Relaxed structures from a DFT study of Ir on Ta's site in Ta3N5 (Cmcm)

They can include metastable forms and reference structures, such as a clean host or a free molecule. Learned potentials proposed many of the starting structures, and made any amorphous part.

A periodic cell (IrN50Ta29, charge +1, atomic moments summing to 0.8 μB), relaxed in r2SCAN with forces of up to 0.28 eV/Å left:
80
Lattice="0 -10.2616 0 0 0 10.2984 -9.6807 -5.1308 0" pbc="T T T"
Ta -7.725 -11.628 0.62
Ta -3.869 -11.641 0.628
Ta -9.668 -6.544 0.602
Ta -5.795 -6.51 0.616
Ta -1.937 -6.496 0.62
N -9.675 -12.227 0.795
N -5.813 -12.232 0.784
N -7.737 -7.076 0.779
N -3.857 -7.096 0.799
N -1.933 -1.954 0.775
N -7.739 -9.769 1.215
N -3.879 -9.788 1.226
N -5.801 -4.658 1.224
N -1.941 -4.64 1.22
N -9.65 -14.888 1.269
Ir -0.003 -8.332 2.477
N -7.786 -12.715 2.566
Ta -7.749 -8.257 2.59
Ta -3.881 -8.27 2.58
N -5.799 -7.606 2.578
N -1.881 -7.579 2.566
Ta -5.824 -3.149 2.58
Ta -1.95 -3.121 2.588
N -3.883 -2.455 2.579
N 0.001 -2.435 2.578
N -9.68 -14.918 3.92
N -7.74 -9.785 3.927
N -3.862 -9.791 3.931
N -5.798 -4.661 3.93
N -1.925 -4.652 3.926
N -9.677 -12.268 4.294
N -5.824 -12.235 4.369
N -7.733 -7.109 4.389
N -3.854 -7.102 4.363
N -1.942 -1.977 4.388
Ta -7.754 -11.644 4.525
Ta -3.878 -11.646 4.53
Ta -9.678 -6.497 4.512
Ta -5.797 -6.513 4.538
Ta -1.92 -6.514 4.519
Ta -9.676 -14.039 5.731
Ta -7.737 -8.892 5.764
Ta -3.856 -8.904 5.766
Ta -5.811 -3.767 5.769
Ta -1.931 -3.763 5.763
N -7.748 -13.418 5.913
N -9.673 -8.291 5.918
N -5.791 -8.296 5.916
N -1.919 -8.283 5.913
N -3.873 -3.166 5.915
N -7.766 -10.751 6.367
N -3.87 -10.749 6.376
N -9.676 -5.613 6.369
N -5.81 -5.618 6.374
N -1.915 -5.62 6.367
N -9.673 -12.982 7.744
N -5.806 -12.957 7.728
Ta -7.717 -12.268 7.715
Ta -3.854 -12.279 7.723
N -7.739 -7.825 7.727
N -3.857 -7.822 7.732
Ta -9.665 -7.139 7.705
Ta -5.791 -7.148 7.724
Ta -1.936 -7.133 7.717
N -1.924 -2.694 7.727
N -7.754 -10.736 9.066
N -3.865 -10.747 9.076
N -5.792 -5.617 9.076
N -1.905 -5.606 9.07
N -0.006 -0.465 9.099
N -5.798 -8.29 9.546
N -3.869 -3.159 9.544
Ta -9.679 -13.978 9.588
N -7.737 -13.412 9.556
N -9.673 -8.257 9.564
N -1.931 -8.286 9.562
Ta -7.738 -8.894 9.676
Ta -3.869 -8.904 9.684
Ta -5.804 -3.767 9.684
Ta -1.938 -3.757 9.686

A periodic cell (IrN50Ta29, charge +1, atomic moments summing to 2.5 μB), relaxed in r2SCAN with forces of up to 0.20 eV/Å left:
80
Lattice="0 -10.2616 0 0 0 10.2984 -9.6807 -5.1308 0" pbc="T T T"
Ta -7.724 -11.639 0.633
Ta -3.864 -11.647 0.62
Ta -9.669 -6.494 0.627
Ta -5.795 -6.511 0.616
Ta -1.935 -6.505 0.625
N -5.806 -12.236 0.771
N -7.739 -7.099 0.764
N -3.863 -7.107 0.776
N -1.927 -1.968 0.764
N -9.677 -12.235 0.861
N -9.678 -14.88 1.237
N -7.737 -9.779 1.226
N -3.889 -9.795 1.221
N -5.793 -4.662 1.22
N -1.936 -4.65 1.226
N -7.749 -12.76 2.574
Ta -7.751 -8.251 2.573
Ta -3.895 -8.289 2.573
Ir -0.019 -8.301 2.573
N -9.679 -7.554 2.578
N -5.812 -7.582 2.577
N -1.93 -7.631 2.574
Ta -5.812 -3.155 2.573
Ta -1.946 -3.117 2.575
N -3.868 -2.445 2.576
N -9.674 -14.877 3.913
N -7.732 -9.782 3.93
N -3.877 -9.795 3.933
N -5.786 -4.662 3.931
N -1.926 -4.651 3.928
N -9.678 -12.242 4.284
N -5.808 -12.238 4.377
N -7.74 -7.097 4.387
N -3.863 -7.107 4.372
N -1.929 -1.97 4.387
Ta -7.727 -11.643 4.52
Ta -3.866 -11.647 4.531
Ta -9.67 -6.494 4.517
Ta -5.798 -6.511 4.535
Ta -1.938 -6.508 4.529
Ta -9.671 -14.02 5.798
Ta -7.738 -8.895 5.764
Ta -3.863 -8.905 5.768
Ta -5.799 -3.769 5.767
Ta -1.923 -3.758 5.759
N -7.739 -13.414 5.9
N -9.667 -8.273 5.904
N -5.792 -8.3 5.914
N -1.918 -8.283 5.9
N -3.862 -3.17 5.914
N -7.755 -10.751 6.369
N -3.857 -10.752 6.376
N -9.673 -5.606 6.364
N -5.809 -5.62 6.376
N -1.912 -5.618 6.371
N -9.667 -12.986 7.728
N -5.801 -12.959 7.726
Ta -7.717 -12.273 7.725
Ta -3.846 -12.284 7.725
N -7.732 -7.833 7.725
N -3.849 -7.829 7.727
Ta -5.79 -7.152 7.725
Ta -9.657 -7.146 7.725
Ta -1.924 -7.142 7.726
N -1.915 -2.702 7.725
N -7.758 -10.752 9.079
N -3.846 -10.752 9.073
N -9.668 -5.604 9.083
N -5.803 -5.619 9.073
N -1.905 -5.619 9.08
N -9.668 -8.273 9.548
N -5.796 -8.301 9.539
N -3.862 -3.17 9.54
N -7.739 -13.413 9.555
N -1.921 -8.284 9.556
Ta -9.673 -14.015 9.651
Ta -7.741 -8.897 9.683
Ta -3.865 -8.903 9.681
Ta -5.801 -3.767 9.679
Ta -1.925 -3.757 9.688

A periodic cell (IrN50Ta29, charge +3, atomic moments summing to 0.9 μB), relaxed in r2SCAN with forces of up to 0.30 eV/Å left:
80
Lattice="0 -10.2616 0 0 0 10.2984 -9.6807 -5.1308 0" pbc="T T T"
Ta -3.876 -11.644 0.637
N -0.003 -7.244 0.624
Ta -9.68 -6.774 0.554
Ta -5.799 -6.514 0.633
N -5.803 -12.259 0.737
Ta -7.723 -11.665 0.651
N -3.879 -7.133 0.738
Ta -1.953 -6.53 0.655
N -7.726 -7.13 0.78
N -1.953 -1.99 0.777
N -7.778 -9.805 1.224
N -3.874 -9.791 1.249
N -5.818 -4.66 1.246
N -1.902 -4.667 1.22
N -9.679 -15.027 1.311
N -0.005 -9.485 2.448
N -7.671 -12.52 2.605
Ta -7.727 -8.281 2.576
Ta -3.901 -8.257 2.591
N -5.793 -7.592 2.582
N -2.021 -7.357 2.608
Ta -1.971 -3.151 2.58
Ta -5.803 -3.123 2.591
N -3.89 -2.457 2.578
N -0.004 -2.478 2.561
Ir -0.011 -7.538 2.678
N -3.866 -9.777 3.937
N -5.81 -4.644 3.938
N -7.743 -9.798 3.954
N -1.928 -4.663 3.955
N -7.723 -7.09 4.348
N -5.789 -12.249 4.439
N -3.894 -7.125 4.44
N -1.954 -1.96 4.354
Ta -3.862 -11.627 4.537
Ta -5.812 -6.493 4.545
Ta -7.686 -11.65 4.57
Ta -9.675 -6.776 4.613
Ta -1.996 -6.514 4.569
N -0.005 -7.226 4.658
Ta -7.693 -8.926 5.79
Ta -3.894 -8.903 5.783
N -9.675 -8.267 5.837
Ta -5.787 -3.775 5.784
Ta -1.992 -3.791 5.791
N -5.822 -8.298 5.931
N -3.855 -3.172 5.928
N -7.705 -13.441 5.974
N -1.97 -8.306 5.974
Ta -0.001 -8.722 6.065
N -9.679 -5.553 6.159
N -3.864 -10.754 6.377
N -7.678 -10.74 6.415
N -5.808 -5.624 6.383
N -2.014 -5.607 6.419
N -5.742 -12.943 7.742
Ta -3.81 -12.25 7.741
N -7.794 -7.803 7.718
N -3.926 -7.823 7.743
Ta -5.843 -7.126 7.743
Ta -9.666 -7.022 7.736
N -1.874 -2.669 7.714
Ta -7.592 -12.264 7.764
N 0 -7.78 7.783
Ta -2.069 -7.128 7.763
N -7.673 -10.764 9.087
N -3.857 -10.759 9.094
N -9.674 -5.626 9.14
N -5.804 -5.628 9.096
N -2.01 -5.63 9.087
N -7.721 -13.463 9.517
N -9.678 -8.304 9.523
N -5.827 -8.314 9.534
N -1.957 -8.329 9.52
N -3.851 -3.181 9.536
Ta -0.003 -8.811 9.577
Ta -7.716 -8.936 9.68
Ta -3.899 -8.911 9.706
Ta -5.786 -3.778 9.705
Ta -1.971 -3.802 9.677

A periodic cell (IrN50Ta29, charge +6), relaxed in r2SCAN with forces of up to 0.38 eV/Å left:
80
Lattice="0 -10.2616 0 0 0 10.2984 -9.6807 -5.1308 0" pbc="T T T"
Ta -9.675 -6.714 0.512
Ta -1.926 -6.425 0.475
Ta -7.764 -11.598 0.584
Ta -3.92 -11.647 0.602
Ta -5.774 -6.493 0.614
N -5.869 -12.216 0.806
N -7.71 -7.037 0.784
N -1.98 -1.978 0.751
N -0.054 -7.325 0.852
N -3.739 -7.069 0.964
N -7.844 -9.763 1.216
N -4.047 -9.803 1.174
N -5.795 -4.646 1.221
N -1.822 -4.642 1.211
N -1.011 -9.755 1.752
N -1.787 -9.079 2.271
Ir -9.297 -13.467 2.6
N -7.668 -12.655 2.633
Ta -7.806 -8.274 2.591
Ta -4.119 -8.333 2.563
N -5.883 -7.662 2.581
Ta -5.689 -3.175 2.588
Ta -1.93 -3.126 2.587
N -3.848 -2.457 2.583
N -0.01 -2.33 2.581
N -5.782 -4.642 3.942
N -1.876 -4.61 3.942
N -9.412 -14.843 3.963
N -3.895 -9.79 3.95
N -7.778 -9.747 3.958
N -3.745 -7.067 4.187
N -0.028 -7.123 4.204
N -5.818 -12.206 4.384
N -7.706 -7.068 4.393
N -1.916 -1.944 4.396
Ta -3.863 -11.629 4.546
Ta -9.635 -6.506 4.518
Ta -7.707 -11.576 4.609
Ta -5.765 -6.489 4.552
Ta -1.915 -6.419 4.648
Ta -9.664 -13.987 5.802
Ta -3.849 -8.908 5.765
Ta -7.702 -8.819 5.772
Ta -5.794 -3.735 5.769
Ta -1.916 -3.662 5.76
N -7.742 -13.358 5.92
N -9.646 -8.168 5.919
N -5.766 -8.248 5.885
N -1.918 -8.247 5.92
N -3.856 -3.133 5.916
N -7.741 -10.683 6.402
N -3.856 -10.724 6.383
N -5.766 -5.594 6.367
N -1.922 -5.561 6.383
N -0.015 -0.415 6.399
N -9.671 -12.902 7.71
N -5.79 -12.934 7.723
Ta -3.85 -12.252 7.713
Ta -7.652 -12.224 7.708
N -3.884 -7.813 7.716
Ta -9.646 -7.058 7.686
Ta -5.779 -7.093 7.722
Ta -2.017 -7.12 7.7
N -7.733 -7.785 7.754
N -1.892 -2.673 7.751
N -2.003 -5.565 9.045
N -7.707 -10.714 9.09
N -3.844 -10.742 9.056
N -5.76 -5.6 9.094
N -9.666 -5.507 9.262
Ta -0.005 -8.721 9.423
N -7.744 -13.382 9.536
N -1.96 -8.257 9.498
N -3.898 -3.14 9.54
N -9.66 -8.21 9.584
N -5.772 -8.25 9.575
Ta -7.67 -8.854 9.675
Ta -3.868 -8.926 9.659
Ta -5.83 -3.747 9.684
Ta -1.995 -3.681 9.678

A periodic cell (IrN50Ta29, charge +6, atomic moments summing to 1.7 μB), relaxed in r2SCAN with forces of up to 0.62 eV/Å left:
80
Lattice="0 -10.2616 0 0 0 10.2984 -9.6807 -5.1308 0" pbc="T T T"
Ta -9.665 -6.737 0.511
Ta -1.913 -6.442 0.483
Ta -3.914 -11.66 0.604
Ta -7.74 -11.618 0.617
Ta -5.775 -6.481 0.612
N -5.851 -12.219 0.782
N -7.705 -7.024 0.779
N -1.976 -1.99 0.753
N -0.029 -7.359 0.867
N -3.734 -7.072 0.958
N -7.82 -9.758 1.211
N -4.065 -9.807 1.171
N -1.82 -4.656 1.217
N -5.804 -4.636 1.224
N -1.083 -9.748 1.829
N -1.87 -9.071 2.318
N -7.696 -12.584 2.613
Ta -7.807 -8.274 2.583
Ta -4.134 -8.336 2.557
N -5.892 -7.64 2.576
Ta -5.742 -3.149 2.591
Ta -1.94 -3.127 2.586
N -3.862 -2.459 2.583
N -0.01 -2.344 2.578
Ir -9.401 -13.425 2.661
N -9.326 -14.87 3.93
N -3.915 -9.788 3.948
N -5.793 -4.629 3.941
N -1.859 -4.613 3.949
N -7.766 -9.735 3.956
N -3.766 -7.063 4.188
N -0.036 -7.087 4.211
N -5.799 -12.194 4.392
N -7.705 -7.061 4.393
N -1.911 -1.946 4.388
Ta -3.856 -11.634 4.539
Ta -9.625 -6.525 4.529
Ta -7.675 -11.572 4.573
Ta -5.772 -6.478 4.553
Ta -1.951 -6.416 4.654
Ta -9.646 -13.985 5.781
Ta -3.85 -8.915 5.761
Ta -7.694 -8.831 5.782
Ta -5.792 -3.727 5.77
Ta -1.914 -3.653 5.767
N -7.737 -13.345 5.901
N -1.904 -8.252 5.894
N -9.641 -8.168 5.918
N -5.762 -8.246 5.887
N -3.85 -3.127 5.913
N -7.735 -10.683 6.394
N -3.835 -10.724 6.385
N -5.769 -5.586 6.367
N -1.966 -5.556 6.386
N -0.034 -0.412 6.393
N -9.663 -12.94 7.685
N -5.786 -12.923 7.721
Ta -7.648 -12.213 7.706
Ta -3.842 -12.249 7.714
N -7.73 -7.771 7.748
N -3.875 -7.818 7.709
Ta -9.643 -7.054 7.689
Ta -5.778 -7.092 7.723
Ta -2.013 -7.132 7.694
N -1.884 -2.682 7.755
N -1.984 -5.587 9.047
N -7.718 -10.72 9.083
N -3.825 -10.742 9.059
N -5.752 -5.597 9.09
N -9.667 -5.514 9.269
Ta -9.672 -13.865 9.42
N -7.738 -13.377 9.537
N -1.947 -8.262 9.497
N -3.885 -3.149 9.536
N -5.77 -8.251 9.566
N -9.654 -8.224 9.581
Ta -7.664 -8.88 9.671
Ta -3.866 -8.925 9.659
Ta -5.822 -3.744 9.684
Ta -1.989 -3.701 9.68

A periodic cell (IrN50Ta29, charge +5, atomic moments summing to 0.8 μB), relaxed in r2SCAN with forces of up to 0.37 eV/Å left:
80
Lattice="0 -10.2616 0 0 0 10.2984 -9.6807 -5.1308 0" pbc="T T T"
Ta -9.669 -6.721 0.513
Ta -1.914 -6.43 0.473
Ta -3.913 -11.655 0.605
Ta -7.746 -11.604 0.604
Ta -5.773 -6.483 0.614
N -5.847 -12.224 0.78
N -0.033 -7.292 0.804
N -7.707 -7.031 0.788
N -1.975 -1.994 0.755
N -3.741 -7.078 0.958
N -7.823 -9.758 1.215
N -4.057 -9.81 1.178
N -1.83 -4.652 1.218
N -5.801 -4.64 1.225
N -1.074 -9.71 1.802
N -1.815 -8.985 2.324
Ir -9.395 -13.427 2.588
N -7.702 -12.605 2.593
Ta -7.808 -8.267 2.597
Ta -4.118 -8.335 2.56
N -5.885 -7.648 2.582
Ta -5.745 -3.144 2.588
Ta -1.938 -3.122 2.589
N -3.864 -2.457 2.584
N -0.011 -2.336 2.581
N -7.769 -9.753 3.95
N -3.905 -9.797 3.947
N -5.794 -4.637 3.934
N -1.873 -4.618 3.94
N -9.418 -14.871 3.978
N -3.751 -7.073 4.193
N -0.034 -7.127 4.241
N -5.814 -12.208 4.389
N -7.705 -7.073 4.398
N -1.913 -1.953 4.396
Ta -3.864 -11.64 4.542
Ta -9.628 -6.481 4.518
Ta -5.767 -6.483 4.548
Ta -7.714 -11.593 4.576
Ta -1.917 -6.426 4.658
Ta -9.646 -14.003 5.771
Ta -3.846 -8.913 5.759
Ta -7.7 -8.83 5.772
Ta -5.794 -3.733 5.766
Ta -1.909 -3.665 5.756
N -7.732 -13.369 5.922
N -5.762 -8.253 5.886
N -1.915 -8.257 5.924
N -9.643 -8.192 5.934
N -3.85 -3.134 5.913
N -7.755 -10.692 6.381
N -3.847 -10.727 6.383
N -5.757 -5.594 6.364
N -1.935 -5.565 6.387
N -0.019 -0.424 6.423
N -9.663 -12.899 7.709
N -5.781 -12.929 7.721
Ta -3.841 -12.253 7.711
Ta -7.648 -12.219 7.701
N -3.882 -7.82 7.716
Ta -9.639 -7.07 7.683
Ta -5.777 -7.098 7.721
Ta -2.01 -7.136 7.698
N -7.723 -7.785 7.752
N -1.888 -2.682 7.754
N -1.991 -5.571 9.046
N -7.692 -10.713 9.076
N -3.828 -10.745 9.057
N -5.75 -5.601 9.091
N -9.662 -5.502 9.283
Ta -9.675 -13.842 9.421
N -7.73 -13.383 9.528
N -1.959 -8.266 9.493
N -3.886 -3.147 9.536
N -5.769 -8.251 9.574
N -9.65 -8.218 9.588
Ta -7.663 -8.872 9.674
Ta -3.867 -8.93 9.667
Ta -5.821 -3.745 9.684
Ta -1.988 -3.683 9.678

A periodic cell (IrN50Ta29, charge +5, atomic moments summing to 2.5 μB), relaxed in r2SCAN with forces of up to 0.45 eV/Å left:
80
Lattice="0 -10.2616 0 0 0 10.2984 -9.6807 -5.1308 0" pbc="T T T"
Ta -9.67 -6.703 0.524
Ta -1.909 -6.433 0.485
Ta -3.921 -11.655 0.61
Ta -7.752 -11.624 0.645
Ta -5.777 -6.483 0.613
N -1.979 -2.003 0.745
N -5.847 -12.226 0.769
N -7.711 -7.017 0.791
N -0.043 -7.307 0.853
N -3.735 -7.082 0.955
N -7.817 -9.756 1.218
N -4.076 -9.81 1.175
N -1.837 -4.652 1.226
N -5.789 -4.642 1.223
N -1.013 -9.818 1.713
N -1.781 -9.133 2.259
Ir -9.418 -13.517 2.595
N -7.688 -12.616 2.609
Ta -7.808 -8.263 2.589
Ta -4.113 -8.33 2.561
N -5.878 -7.657 2.574
Ta -5.769 -3.146 2.591
Ta -1.953 -3.115 2.585
N -3.869 -2.433 2.582
N -0.016 -2.337 2.579
N -9.318 -14.883 3.933
N -3.899 -9.793 3.948
N -5.785 -4.636 3.938
N -1.887 -4.598 3.949
N -7.77 -9.738 3.955
N -3.754 -7.073 4.189
N -0.051 -7.063 4.271
N -5.814 -12.205 4.399
N -7.697 -7.06 4.386
N -1.913 -1.941 4.397
Ta -7.724 -11.589 4.549
Ta -3.872 -11.64 4.535
Ta -9.622 -6.527 4.545
Ta -5.755 -6.482 4.553
Ta -1.92 -6.398 4.666
Ta -9.649 -13.956 5.763
Ta -3.848 -8.912 5.755
Ta -7.694 -8.84 5.78
Ta -5.796 -3.725 5.764
Ta -1.919 -3.655 5.77
N -7.737 -13.351 5.912
N -9.639 -8.169 5.922
N -5.763 -8.249 5.89
N -1.915 -8.248 5.921
N -3.853 -3.131 5.919
N -7.732 -10.686 6.388
N -3.852 -10.721 6.383
N -5.763 -5.589 6.367
N -1.942 -5.55 6.406
N -0.037 -0.4 6.39
N -9.661 -12.935 7.694
N -5.789 -12.922 7.723
Ta -7.649 -12.204 7.709
Ta -3.844 -12.245 7.715
N -3.881 -7.811 7.719
Ta -5.784 -7.095 7.725
Ta -2.016 -7.131 7.707
Ta -9.64 -7.038 7.692
N -7.734 -7.769 7.751
N -1.883 -2.669 7.751
N -7.731 -10.718 9.09
N -3.819 -10.743 9.058
N -5.761 -5.599 9.092
N -1.971 -5.574 9.056
N -9.662 -5.502 9.26
Ta -9.675 -13.846 9.434
N -7.739 -13.375 9.544
N -1.956 -8.265 9.496
N -3.886 -3.15 9.528
N -5.775 -8.256 9.568
N -9.653 -8.204 9.59
Ta -7.675 -8.881 9.676
Ta -3.869 -8.929 9.668
Ta -5.822 -3.741 9.686
Ta -1.983 -3.681 9.683

A periodic cell (IrN50Ta29, charge -2), relaxed in r2SCAN:
80
Lattice="0 -10.2616 0 0 0 10.2984 -9.6807 -5.1308 0" pbc="T T T"
Ta -7.743 -11.622 0.604
Ta -3.862 -11.632 0.614
Ta -5.81 -6.505 0.62
Ta -1.925 -6.494 0.603
N -9.679 -12.218 0.726
Ta -9.678 -6.489 0.651
N -5.804 -12.232 0.758
N -7.745 -7.096 0.769
N -3.874 -7.1 0.755
N -1.938 -1.966 0.77
N -7.749 -9.783 1.233
N -3.871 -9.779 1.222
N -0.004 -9.755 1.218
N -1.932 -4.651 1.229
N -5.81 -4.648 1.223
N -7.739 -12.658 2.573
Ta -7.785 -8.247 2.587
Ta -3.888 -8.234 2.569
Ta -0.011 -8.22 2.582
N -5.819 -7.569 2.573
N -1.943 -7.528 2.568
Ta -5.813 -3.101 2.579
Ta -1.92 -3.114 2.588
N -0.002 -2.463 2.564
N -3.864 -2.436 2.578
N -0.005 -9.756 3.806
N -7.75 -9.782 3.935
N -3.879 -9.787 3.908
N -5.804 -4.654 3.911
N -1.94 -4.654 3.932
N -5.789 -12.236 4.374
N -7.769 -7.065 4.395
N -3.891 -7.104 4.37
N -0.001 -7.066 4.425
N -1.909 -1.945 4.397
Ta -7.735 -11.658 4.541
Ta -3.847 -11.638 4.529
Ta -5.822 -6.502 4.531
Ta -1.944 -6.524 4.547
Ta -9.671 -6.358 4.648
Ir -0.003 -8.867 5.708
Ta -7.757 -8.903 5.768
Ta -3.88 -8.907 5.75
Ta -5.806 -3.776 5.763
Ta -1.921 -3.768 5.764
N -7.69 -13.442 5.883
N -9.676 -8.338 5.924
N -5.823 -8.28 5.905
N -1.994 -8.308 5.894
N -3.852 -3.151 5.9
N -7.691 -10.753 6.382
N -3.873 -10.754 6.373
N -5.786 -5.624 6.374
N -1.978 -5.621 6.381
N -9.675 -5.626 6.482
N -9.676 -12.952 7.696
N -5.791 -12.97 7.721
Ta -7.738 -12.312 7.682
Ta -3.854 -12.291 7.711
N -7.734 -7.868 7.747
N -3.89 -7.847 7.729
Ta -5.805 -7.161 7.719
Ta -1.919 -7.186 7.68
Ta -9.674 -7.127 7.709
N -1.937 -2.718 7.736
N -7.74 -10.749 9.064
N -3.867 -10.748 9.071
N -9.674 -5.625 9.112
N -5.812 -5.617 9.072
N -1.94 -5.619 9.06
N -7.739 -13.43 9.526
N -1.937 -8.298 9.525
N -3.869 -3.165 9.543
N -5.81 -8.294 9.553
N -0.002 -3.169 9.566
Ta -7.761 -8.894 9.666
Ta -3.878 -8.89 9.669
Ta -0.001 -8.9 9.652
Ta -5.81 -3.762 9.678
Ta -1.929 -3.772 9.67

A periodic cell (IrN50Ta29), relaxed in r2SCAN with forces of up to 0.25 eV/Å left:
80
Lattice="0 -10.2616 0 0 0 10.2984 -9.6807 -5.1308 0" pbc="T T T"
Ta -7.731 -11.617 0.607
Ta -3.872 -11.625 0.607
Ta -9.679 -6.487 0.633
Ta -5.803 -6.498 0.608
Ta -1.944 -6.487 0.612
N -0.001 -7.083 0.743
N -5.808 -12.226 0.761
N -7.745 -7.091 0.762
N -3.874 -7.097 0.758
N -1.939 -1.96 0.766
N -7.745 -9.772 1.226
N -3.872 -9.776 1.221
N -5.81 -4.646 1.221
N -1.941 -4.638 1.224
N -0.005 -9.769 1.259
Ta -0.013 -8.206 2.518
N -7.75 -12.685 2.573
Ta -7.753 -8.246 2.565
Ta -3.886 -8.25 2.576
N -5.805 -7.567 2.571
N -1.942 -7.55 2.57
Ta -5.823 -3.117 2.577
Ta -1.954 -3.11 2.571
N -3.886 -2.438 2.575
N -0.003 -2.442 2.582
N -7.749 -9.78 3.928
N -3.864 -9.787 3.921
N -5.825 -4.657 3.921
N -1.933 -4.647 3.928
N 0 -9.771 3.956
N -5.821 -12.253 4.402
N -7.731 -7.108 4.393
N -3.861 -7.12 4.402
N -0.001 -7.096 4.392
N -1.948 -1.97 4.39
Ta -7.748 -11.629 4.521
Ta -3.877 -11.64 4.524
Ta -5.794 -6.505 4.525
Ta -1.927 -6.497 4.524
Ta -9.67 -6.591 4.59
Ir -0.005 -8.89 5.64
Ta -7.718 -8.905 5.78
Ta -3.836 -8.902 5.779
Ta -5.845 -3.771 5.782
Ta -1.956 -3.771 5.781
N -7.808 -13.457 5.934
N -9.675 -8.304 5.893
N -5.784 -8.324 5.915
N -1.872 -8.317 5.93
N -3.888 -3.19 5.904
N -7.72 -10.757 6.376
N -3.863 -10.757 6.367
N -9.668 -5.63 6.366
N -5.811 -5.629 6.366
N -1.959 -5.622 6.376
N -5.815 -12.968 7.702
Ta -7.752 -12.28 7.725
Ta -3.866 -12.286 7.715
N -7.736 -7.83 7.718
N -3.854 -7.839 7.709
Ta -5.793 -7.156 7.72
Ta -9.671 -7.09 7.7
Ta -1.901 -7.144 7.729
N -1.931 -2.687 7.711
N -9.675 -12.94 7.77
N -7.747 -10.735 9.073
N -3.873 -10.744 9.066
N -9.677 -5.602 9.093
N -5.799 -5.612 9.066
N -1.927 -5.603 9.072
N -9.68 -8.274 9.542
N -5.805 -8.287 9.535
N -3.87 -3.157 9.53
N -7.735 -13.419 9.553
Ta -0.001 -8.877 9.649
N -1.938 -8.287 9.553
Ta -7.757 -8.876 9.668
Ta -3.872 -8.89 9.673
Ta -5.81 -3.76 9.678
Ta -1.929 -3.748 9.674

A periodic cell (IrN50Ta29, atomic moments summing to 1.7 μB), relaxed in r2SCAN:
80
Lattice="0 -10.2616 0 0 0 10.2984 -9.6807 -5.1308 0" pbc="T T T"
Ta -7.74 -11.625 0.611
Ta -3.87 -11.632 0.612
Ta -9.676 -6.491 0.633
Ta -5.801 -6.501 0.612
Ta -1.931 -6.496 0.614
N -9.68 -12.224 0.743
N -5.809 -12.232 0.76
N -7.743 -7.097 0.762
N -3.871 -7.101 0.759
N -1.937 -1.966 0.764
N -7.75 -9.775 1.223
N -3.87 -9.781 1.219
N -5.812 -4.649 1.22
N -1.932 -4.644 1.222
N 0 -9.774 1.258
N -7.751 -12.68 2.574
Ta -7.753 -8.247 2.567
Ta -3.878 -8.248 2.571
Ta -0.009 -8.235 2.562
N -5.805 -7.574 2.571
N -1.934 -7.544 2.573
Ta -5.822 -3.116 2.573
Ta -1.946 -3.115 2.569
N -3.878 -2.445 2.574
N -0.001 -2.427 2.581
N -7.749 -9.782 3.926
N -3.869 -9.792 3.915
N -5.811 -4.661 3.916
N -1.928 -4.651 3.925
N -0.01 -9.748 3.958
N -5.814 -12.247 4.392
N -7.743 -7.104 4.384
N -3.87 -7.12 4.392
N -0.002 -7.082 4.417
N -1.938 -1.973 4.386
Ta -7.749 -11.632 4.53
Ta -3.875 -11.643 4.526
Ta -5.803 -6.51 4.525
Ta -1.931 -6.497 4.529
Ta -9.677 -6.523 4.553
Ir -0.007 -8.849 5.735
Ta -7.743 -8.897 5.771
Ta -3.873 -8.914 5.76
Ta -5.813 -3.784 5.765
Ta -1.939 -3.764 5.774
N -7.757 -13.464 5.904
N -9.677 -8.271 5.897
N -5.808 -8.306 5.909
N -1.922 -8.333 5.909
N -3.869 -3.175 5.907
N -7.729 -10.751 6.373
N -3.879 -10.76 6.369
N -9.667 -5.596 6.385
N -5.799 -5.63 6.367
N -1.955 -5.621 6.372
N -5.811 -12.971 7.706
N -9.676 -12.941 7.749
Ta -7.743 -12.281 7.718
Ta -3.862 -12.287 7.719
N -7.743 -7.827 7.722
N -3.863 -7.844 7.708
Ta -5.793 -7.158 7.72
Ta -9.669 -7.098 7.714
Ta -1.911 -7.149 7.724
N -1.929 -2.692 7.717
N -7.743 -10.741 9.068
N -3.872 -10.748 9.069
N -9.68 -5.601 9.097
N -5.8 -5.617 9.066
N -1.931 -5.609 9.067
N -7.737 -13.42 9.542
N -9.679 -8.275 9.54
N -5.807 -8.293 9.536
N -1.938 -8.288 9.542
N -3.87 -3.164 9.533
Ta -7.757 -8.886 9.67
Ta -3.874 -8.893 9.672
Ta 0 -8.878 9.665
Ta -5.81 -3.765 9.676
Ta -1.93 -3.755 9.673
